Computed values

TaNbPt (Fmmm), on the lattice of TaNbNi; PBEsol; density of states within about 0.2 eV of the Fermi level: 0.800 states/eV per atom
Cr2Sc2CSi2 (C2/m), +1% uniaxial strain parallel to [001]; r2SCAN; longest distance from Cr to its first shell of neighbours: 1.878 Å; mean transverse strain: -0.301 %
MgV2O5 (Cmcm), -2.4% uniaxial strain along [001]; r2SCAN (remark: doubtful); hole mass (harmonic mean over directions): 4.960 m_e
KMg4PAs2 (P4/mmm); r2SCAN; lowest optical phonon at the zone centre (negative if imaginary): 44.45 cm⁻¹
Ca4Sr2SeTe5 (C2/m), +1% uniaxial strain parallel to [010]; HSE06; volume: 33 Å³ per atom
C20H16Br2 (P-1), at a pressure of 1.5 GPa; r2SCAN+D3(BJ) (remark: doubtful); hole mass (harmonic mean over directions): 3.192 m_e
SrCsCO3F (P-6m2), biaxially strained by -1% in the (11-20) plane; PET-OMat-S (machine-learned potential); energy relative to the unstrained cell: 0.897 meV/atom; mean in-plane stress, positive in tension: -0.813 GPa
HfZrNbSb (I4/mmm); r2SCAN; density of states within about 0.2 eV of the Fermi level: 0.563 states/eV per atom
Hg2Cd2MgTe5 (C2/m); r2SCAN; volume: 28 Å³ per atom
Pt2PdSi4 (R-3m), biaxially strained by -2.4% in the (0001) plane; LDA; density of states within about 0.2 eV of the Fermi level: 0.356 states/eV per atom
CClN (Imm2); HSE06+D3; mean electron mass: 0.79 electron masses
HfGe (Pnma); r2SCAN; elastic Debye temperature: 314.7 K
Fe5Ge (P-3m1), biaxially strained by +1% in the (11-20) plane; r2SCAN; calculated band gap: 0.0 eV
Bi2Sr2O2Se3 (C2/m), (001) biaxial strain, ε∥ = +3%, ε⊥ = 0; r2SCAN (remark: doubtful); mean electron mass: 0.33 electron masses
MnCo4Fe5 (P4/mmm); MACE-MPA-0 (machine-learned potential); elastic constant C44: 140.7 GPa; Poisson's ratio (Hill average): 0.271; longitudinal speed of sound in a polycrystal: 6.148 km/s; transverse speed of sound in a polycrystal: 3.444 km/s; elastic Debye temperature: 504.0 K
Mn2InYO7 (Imma); r2SCAN; volume: 11 Å³ per atom
RbSeO2F (P2_1/m), biaxially strained by -1.6% in the (001) plane; HSE03; calculated smallest direct gap: 4.907 eV
Yb2O2Te (P-3m1), at a pressure of 3 GPa; N12-SX; volume: 17 Å³ per atom
SnO (Pca21), +3% uniaxial strain along [100]; LDA; volume: 18 Å³ per atom [experiment: unstrained SnO (P4/nmm): volume = 17.46 Å³/atom (diffraction)]
ordered Ni2Si0.5Ge0.5 (Pmn2_1); r2SCAN; energy of formation: -0.4 eV per atom
beta-PbO2 (P42/mnm); PBEsol; volume: 14 Å³ per atom [experiment: volume = 13.88 Å³/atom (diffraction)]
TiHfAsSb (P3m1), P3m1 ordered phase, 38% dissimilar pairs; PBEsol; volume: 20 Å³ per atom
AlIn7As2Sb6 (Pm); r2SCAN; volume: 33 Å³ per atom
PdCs2F6 (Fm-3m), cell parameters taken from Fr2PdF6; HSE06; calculated band gap: 4.7 eV
C12H14MnN4O14 (P-1), at a pressure of 1 GPa; PBE0-1/3; calculated band gap: 2.0 eV
Ga6AuCa (P4/mmm), biaxially strained by -3% in the (001) plane; r2SCAN; energy relative to the unstrained cell: 1.233 meV/atom; mean in-plane stress, positive in tension: -0.857 GPa
VNb2Si2 (P4/mbm); LDA; density of states within about 0.2 eV of the Fermi level: 0.767 states/eV per atom
Na3Ba3Sb2Bi (P-62m); SCAN+rVV10; hole mass (harmonic mean over directions): 0.266 m_e
Al7PSb6 (I-4m2); PBEsol; elastic constant C13: 43.23 GPa; elastic constant C33: 83.15 GPa; elastic constant C44: 38.19 GPa; Poisson's ratio (Hill average): 0.276; Vickers hardness (empirical estimate): 4.561 GPa; longitudinal speed of sound in a polycrystal: 4.912 km/s
tausonite (TiSrO3); LAK; mean electron mass: 0.65 electron masses [experiment: electron mass = 1.8 mₑ (roughly, a density-of-states mass, at light doping, below 9 K, from the electronic specific heat, on Nb-doped single crystals)]
LaScO3 (P3m1); GW (G₀W₀@PBE); calculated smallest direct gap: 5.635 eV [experiment: LaScO3 (Pnma): band gap = 6.0 eV (onset of optical conductivity)]
NiPt5Zn4 (P4/mmm); PBEsol; volume: 14 Å³ per atom